{"formula": "Ta3Co2In3", "sg": "P-62m, #189", "xc": "BLYP", "total magnetic moment per atom [μ_B/atom]": 0.22}
{"formula": "TiPtCu2", "sg": "P4/mmm, #123", "case": "on the lattice of HfPtCu2", "xc": "r2SCAN meta-GGA", "total magnetic moment per atom [μ_B/atom]": 0.32}
{"formula": "B2 CoFe", "sg": "Pm-3m, #221", "observed": "saturation moment per atom 2.35 μB (CsCl type (B2), atomically ordered)", "xc": "r2SCAN meta-GGA", "total magnetic moment per atom [μ_B/atom]": 2.41}
{"formula": "Gd2Ni2GeSi", "sg": "P-6m2", "xc": "PBEsol+U", "total magnetic moment per atom [μ_B/atom]": 2.48}
{"formula": "MnPd5P", "sg": "P4/mmm, #123", "case": "on the lattice of MnNi5P", "observed": "unstrained MnPd5P (anti-CeCoIn5-type tetragonal, P4/mmm): saturation moment per atom 0.5714 μB (powder, 2 K, isothermal magnetization)", "xc": "DFT (PBEsol)", "total magnetic moment per atom [μ_B/atom]": 0.60}
{"formula": "CrS2", "sg": "Pa-3, #205", "xc": "TM", "total magnetic moment per atom [μ_B/atom]": 0.69}
{"formula": "Mn2GeSe4", "sg": "Cmmm, #65", "case": "on the lattice of Mn2SnSe4", "xc": "optB86b-vdW+SOC", "total magnetic moment per atom [μ_B/atom]": 0.00}
{"formula": "PdNi2Ga", "sg": "P4/mmm, #123", "xc": "BLYP", "total magnetic moment per atom [μ_B/atom]": 0.19}